Calculated properties

| formula | space group | theory | remark | result | measured |
|---|---|---|---|---|---|
| Mo2O13P3 | P2_1/c, #14 | r2SCAN+U | - | computed lowest direct bandgap 0.87 eV | - |
| CuSi23O48 | P1, #1 | HSE06 hybrid DFT | - | computed lowest direct bandgap 2.05 eV | - |
| chalcopyrite CdGeP2 | I-42d | HSE06 hybrid DFT | - | computed lowest direct bandgap 1.68 eV; bandgap calculated with spin–orbit coupling (SOC) 1.67 eV; density 4.56 g/cc; formation energy with respect to competing phases -13 meV/atom | band gap 1.72 eV (chalcopyrite), band gap 1.8 eV (0 K), density 4.48 g/cm³ (chalcopyrite) |
| IrS4 | C2/m | HSE06 hybrid DFT | - | computed lowest direct bandgap 2.12 eV | - |
| Zn2Cd3Se4S | Imm2, #44 | HSE06 hybrid DFT | - | computed lowest direct bandgap 1.89 eV; bandgap calculated with spin–orbit coupling (SOC) 1.79 eV | - |
| KSr4B3O9 | Ama2, #40 | HSE06 hybrid DFT | - | computed lowest direct bandgap 6.02 eV; bandgap calculated with spin–orbit coupling (SOC) 6.00 eV | optical gap 3.91 eV (powder, 298 K, diffuse reflectance) |
| Ga4As3P | P-43m, #215 | r2SCAN meta-GGA | - | computed lowest direct bandgap 1.28 eV | Ga4As3P (alloy, F-43m): band gap 1.72 eV (film, photoluminescence) |
| CaBa2As2 | P2_1/c, #14 | r2SCAN+rVV10 | - | computed lowest direct bandgap 1.76 eV; bandgap calculated with spin–orbit coupling (SOC) 1.73 eV | - |
| BeZn3S4 | R3m, #160 | r2SCAN meta-GGA | - | computed lowest direct bandgap 3.17 eV | - |
| AlLa3S6 | Cmc2_1, #36 | HSE06 hybrid DFT | - | computed lowest direct bandgap 3.09 eV; bandgap calculated with spin–orbit coupling (SOC) 3.09 eV; density 4.05 g/cc; formation energy with respect to competing phases -3 meV/atom | - |
| LiHg2AlTe4 | Pmn21 | HSE06 hybrid DFT | - | computed lowest direct bandgap 1.59 eV; bandgap calculated with spin–orbit coupling (SOC) 1.29 eV | - |
| CaGeB2O6 | R-3, #148 | HSE06 hybrid DFT | - | computed lowest direct bandgap 6.98 eV; density 3.81 g/cc; formation energy with respect to competing phases 16 meV/atom | - |
| K2HoMoO8P | Ibca, #73 | HSE06 hybrid DFT | 4f levels left out | computed lowest direct bandgap 5.49 eV; bandgap calculated with spin–orbit coupling (SOC) 5.48 eV | - |
| FeSrSbO5 | C2/c, #15 | HSE06 hybrid DFT | - | computed lowest direct bandgap 3.98 eV | - |
| CaAl2Si2-type Cd2BaAs2 | - | r2SCAN meta-GGA | - | computed lowest direct bandgap 0.71 eV | band gap 0.73 eV (powder, photoluminescence) |
| Ca3GeO | Pnma, #62 | HSE06 hybrid DFT | - | computed lowest direct bandgap 0.65 eV; bandgap calculated with spin–orbit coupling (SOC) 0.60 eV; density 3.30 g/cc; formation energy with respect to competing phases -14 meV/atom | Ca3GeO (Imma): band gap 0.8 eV (powder, diffuse reflectance) |
| GeSb2S4 | R-3m, #166 | HSE06+D3 | - | computed lowest direct bandgap 0.61 eV; bandgap calculated with spin–orbit coupling (SOC) 0.53 eV; density 4.82 g/cc; formation energy with respect to competing phases 98 meV/atom | - |
| AlGaCu2Se2S2 | C2, #5 | HSE06 hybrid DFT | - | computed lowest direct bandgap 2.18 eV; bandgap calculated with spin–orbit coupling (SOC) 2.15 eV | - |
| Mo3CoSb4O4F36 | P1, #1 | HSE06 hybrid DFT | - | computed lowest direct bandgap 2.94 eV | - |
| hexagonal GaTe | - | HSE06+D3 | - | computed lowest direct bandgap 1.46 eV; bandgap calculated with spin–orbit coupling (SOC) 0.48 eV; density 5.69 g/cc; formation energy with respect to competing phases 7 meV/atom | GaTe (P63/mmc): smallest direct gap 1.45 eV (film, optical transmission); GaTe (monoclinic, C2/m): density 5.44 g/cm³ |
| Ag2HgSiTeSe3 | Cm | HSE06 hybrid DFT | - | computed lowest direct bandgap 0.86 eV; bandgap calculated with spin–orbit coupling (SOC) 0.79 eV | - |
| BaNb2O6 | Pmma | HSE06 hybrid DFT | - | computed lowest direct bandgap 3.95 eV; density 5.53 g/cc; formation energy with respect to competing phases 35 meV/atom | BaNb2O6 (C2221): band gap 3.84 eV (powder, diffuse reflectance); BaNb2O6 (orthorhombic): density 5.44 g/cm³ (298 K) |
| Al2Si2O7 | C2/c, #15 | HSE06 hybrid DFT | - | computed lowest direct bandgap 7.17 eV; density 3.18 g/cc; formation energy with respect to competing phases 19 meV/atom | Al2Si2O7 (metakaolinite): density 2.6 g/cm³ (298 K) |
| In2MgGeN4 | Pmn2_1, #31 | HSE06 hybrid DFT | - | computed lowest direct bandgap 2.10 eV | - |